Simulation summary

At the GFN1-xTB (tight binding) level, TaSi4C5 (Cm) shows a cell volume per atom of 11.8 Å³ per atom. At the PBEsol level, In2Zn2Se3S (P4/mmm) shows a cell volume per atom of 20.7 Å³ per atom. At the LDA level, Zr3GeO8 (I-42m) shows a cell volume per atom of 10.6 Å³ per atom. Experimentally, it has a volume of 10.91 Å³/atom (diffraction). At the SevenNet-0 (machine-learned potential) level, sodium yttrium sulfide (NaYS2) (R-3m) shows a cell volume per atom of 23.1 Å³ per atom. Experiment gives NaYS2 (R-3m) a volume of 22.49 Å³/atom (302 K, diffraction). At the PBE level, PbZrO3 (Amm2) shows a cell volume per atom of 15.0 Å³ per atom. Measurements on it find a volume of 14.36 Å³/atom (diffraction). According to PBEsol, ordered AlAs0.5P0.5 (Pmc2_1) has a cell volume per atom of 21.6 Å³ per atom. According to r²SCAN, γ-copper monobromide (F-43m) has a cell volume per atom of 22.6 Å³ per atom. Measurements on it find a volume of 23.09 Å³/atom (diffraction). According to PET-OMAD-S (machine-learned potential), FeB-type lanthanum monosilicide has a cell volume per atom of 24.8 Å³ per atom. When it is measured, the volume is 25.16 Å³/atom (diffraction). According to PBE+rVV10L, Ti2ZrHfO8 (P1) has a cell volume per atom of 11.0 Å³ per atom. According to PBE, ordered TiSi0.5Ge0.5 (Pmmm) has a cell volume per atom of 15.5 Å³ per atom. At the r²SCAN level, PtZrGe2 (Pmn2_1) shows a cell volume per atom of 18.0 Å³ per atom. At the SevenNet-0 (machine-learned potential) level, ordered Sn0.4Si0.6C (P3m1) shows a cell volume per atom of 12.8 Å³ per atom. At the PBE+D3(BJ) level, Bi2Sb2STe5 (Pm) shows a cell volume per atom of 31.2 Å³ per atom. At the CHGNet 0.3.0 (machine-learned potential) level, double perovskite strontium zinc tungstate (P2_1/c) shows a cell volume per atom of 13.1 Å³ per atom. Measurements on it find a volume of 12.52 Å³/atom (diffraction). According to PBE, CoFeB2 (P2_1/m) has a cell volume per atom of 7.8 Å³ per atom. According to PET-OMat-S (machine-learned potential), NiRe3 (P6_3/mmc) has a cell volume per atom of 13.9 Å³ per atom. According to SevenNet-0 (machine-learned potential), hafnium germanate (HfGeO4) (I4_1/a) has a cell volume per atom of 10.5 Å³ per atom. In the lab, HfGeO4 (I41/a) shows a volume of 10.34 Å³/atom (diffraction). According to MACE-MPA-0 (machine-learned potential), NiCu5 (P4/mmm) has a cell volume per atom of 11.9 Å³ per atom. According to PET-OMat-S+D3(BJ) (machine-learned potential), Bi2Te3 (R-3m) has a cell volume per atom of 33.8 Å³ per atom. Experiment gives it a volume of 33.87 Å³/atom (diffraction). At the r²SCAN level, Li2PdPt2SN8 (C2/m) shows a cell volume per atom of 10.7 Å³ per atom. At the PBEsol level, ordered W0.5Mo0.5 (Cmmm) shows a cell volume per atom of 15.5 Å³ per atom. At the r2SCAN+D3(BJ) level, Sn2ZnMgO6 (R3) shows a cell volume per atom of 11.2 Å³ per atom. At the SevenNet-0 (machine-learned potential) level, Rb2TeSe4 (C2/m) shows a cell volume per atom of 35.0 Å³ per atom. At the GFN1-xTB (tight binding) level, ordered Si0.5Ge0.3Sn0.2 (Imm2) shows a cell volume per atom of 24.5 Å³ per atom.